Computed values

As measured, bulk MoSe2 (P63/mmc) has a smallest direct gap of 1.54 eV (spectroscopic ellipsometry).
Q: What does PBE+D3(BJ) give for a freestanding sheet of 3R-MoSe2 (4 monolayers)?
A: The theoretical Eg (direct) is 1.344 eV.

In experiments on BN (hexagonal (layered), P63/mmc), the smallest direct gap is 6.42 eV (film, 300 K, photocurrent excitation spectroscopy).
Task: estimate the HSE03 result for a freestanding sheet of BN in Fmm2 (1 layer thick).
Answer: theoretical Eg (direct) 5.841 eV

Measurements on CdS (P63mc) find a band gap of 2.4 eV (greenockite).
Q: What does r2SCAN give for wurtzite CdS in P63mc?
A: The theoretical Eg (direct) is 1.619 eV.

Experimentally, PbO (P4/nmm) has a smallest direct gap of 2.84 eV (300 K, optical absorption).
Q: What does rVV10 give for PbO in P4/nmm?
A: The theoretical Eg (direct) is 1.988 eV.

Q: What does optB88-vdW give for Sc3Al2N5 in I4/mmm?
A: The theoretical Eg (direct) is 0.316 eV.

Q: What does PBEsol give for the (11-20) face of SrGeTeS6 in P312 (12.7 Å thin film) (remark: doubtful: the cells may differ in a second way, such as a distortion that only some of them made, so their differences needn't come from the stated change)?
A: The theoretical Eg (direct) is 1.678 eV.

Q: What does r2SCAN give for ThGeO4 in I41/a?
A: The theoretical Eg (direct) is 4.880 eV.

Q: What does PBE give for the (110) face of Na2ClF in P4/mmm (5.3 Å thin film)?
A: The theoretical Eg (direct) is 5.115 eV.

When Ga4PAs3 (alloy, F-43m) is measured, the band gap is 1.72 eV (film, photoluminescence).
Q: What does HSE06@PBE give for the (010) surface of Ga4PAs3 in Cm (6.0 Å film)?
A: The theoretical Eg (direct) is 1.304 eV.

As measured, bulk AlP (zincblende, F-43m) has a smallest direct gap of 3.63 eV (4 K, optical).
Q: What does HSE06@PBE give for the (11-20) face of wurtzite AlP (17.4 Å thin film)?
A: The theoretical Eg (direct) is 2.561 eV.

As measured, ZrO2 (P21/c) has a smallest direct gap of 5.3 eV (monoclinic, electron energy loss spectroscopy).
Task: estimate the HSE06@PBE result for monoclinic ZrO2 in P21/c.
Answer: theoretical Eg (direct) 5.622 eV

Experiment gives bulk WS2 (3R, R3m) a smallest direct gap of 2.06 eV (77 K, A exciton transition energy, exciton binding not added).
Task: estimate the PBE+rVV10L result for a freestanding sheet of 3R-WS2 in R3m (3 monolayers).
Answer: theoretical Eg (direct) 1.733 eV

Q: What does r2SCAN+D3(BJ) give for a sheet of W2SSe2Te in Cm (2 layers)?
A: The theoretical Eg (direct) is 0.823 eV.

Experimentally, bulk C (diamond, Fd-3m) has a smallest direct gap of 7.12 eV (onset of direct absorption, natural diamond, optical absorption).
Task: estimate the vdW-DF-cx result for the (110) surface of C in Fd-3m (13.8 Å film, hydrogen-capped) (remark: doubtful).
Answer: theoretical Eg (direct) 3.052 eV

As measured, Bi2Se3 (tetradymite-type, 2 quintuple layers, R-3m) has an optical gap of 0.8 eV (few layers, film, 2 layers, optical absorption).
Q: What does LDA give for a freestanding sheet of rhombohedral Bi2Se3 in R-3m (1 layer thick)?
A: The theoretical Eg (direct) is 1.188 eV.

Experimentally, Ga0.75Al0.25As (alloy, F-43m) has a band gap of 1.81 eV (film, 300 K, direct, reflectivity).
Task: estimate the PBEsol result for the (11-20) surface of Ga3AlAs4 in P3m1 (8.0 Å film).
Answer: theoretical Eg (direct) 1.595 eV

Experiment gives bulk CdSe (zincblende, F-43m) a band gap of 1.7 eV (300 K).
Q: What does HSE06@PBE give for the (110) face of zinc-blende CdSe (11.0 Å thin film)?
A: The theoretical Eg (direct) is 1.911 eV.

Task: estimate the PBE+D3(BJ) result for Li4OI2 in I4/mmm.
Answer: theoretical Eg (direct) 4.603 eV

Task: estimate the PBEsol result for ScZnInO4 in R3m.
Answer: theoretical Eg (direct) 1.695 eV

In the lab, bulk CuGaSe2 (chalcopyrite, I-42d) shows a band gap of 1.67 eV.
Task: estimate the HSE06 result for the (110) surface of chalcopyrite CuGaSe2 in I-42d (4.0 Å film).
Answer: theoretical Eg (direct) 2.848 eV

Experiment gives InAs0.50Sb0.50 (alloy, zinc blende, F-43m) a band gap of 0.11 eV (film, 5 K, magneto-infrared transmission).
Q: What does HSE06 give for the (11-20) face of CuPt-ordered In2AsSb in R3m (9.1 Å thin film)?
A: The theoretical Eg (direct) is 1.216 eV.

Q: What does PBE give for the (110) face of Si3C2Ge in C2221 (4.5 Å thin film) (remark: doubtful: the gap is so narrow that the bands may be crossed or inverted)?
A: The theoretical Eg (direct) is 0.122 eV.

Q: What does PBE give for a (100)-oriented film of Al3N2As (film thickness ~10 Å, plane indexed on the ordered lattice, P replacing the outermost As atoms)?
A: The theoretical Eg (direct) is 1.363 eV.

Task: estimate the PBEsol result for the (110) face of SiGe in C2/c (9.9 Å thick hydrogen-passivated film).
Answer: theoretical Eg (direct) 1.635 eV

Q: What does PBE give for the (11-20) face of Ga3PAsSb in P3m1 (8.1 Å thin film)?
A: The theoretical Eg (direct) is 1.328 eV.

Q: What does r2SCAN give for a sheet of Ge4H?
A: The theoretical Eg (direct) is 0.249 eV.

As measured, KO3Cl (P21/m) has a band gap of 8.0 eV (reflection and photoemission yield spectra).
Q: What does HSE06@PBE give for monoclinic KO3Cl in P21/m?
A: The theoretical Eg (direct) is 7.221 eV.

Q: What does HSE06 give for InScO3 in R3c?
A: The theoretical Eg (direct) is 4.185 eV.

Q: What does PBE give for the (11-20) face of 2H-LiNbS2 in P63/mmc (8.3 Å thin film) (remark: doubtful: the gap is so narrow that the bands may be crossed or inverted)?
A: The theoretical Eg (direct) is 0.098 eV.

Task: estimate the HSE06@PBE result for the (001) face of RbLiF2 in C2/c (11.6 Å thin film).
Answer: theoretical Eg (direct) 7.089 eV

When GeSe (Pnma) is measured, the smallest direct gap is 1.52 eV (nanostructure, 4 layers, diffuse reflectance).
Task: estimate the PBE0@PBE result for a sheet of α-GeSe in Pnma (2 layers).
Answer: theoretical Eg (direct) 2.081 eV

Task: estimate the HSE06@PBE result for the (100) face of Cd3STe2 in I-4m2 (6.8 Å thin film).
Answer: theoretical Eg (direct) 1.860 eV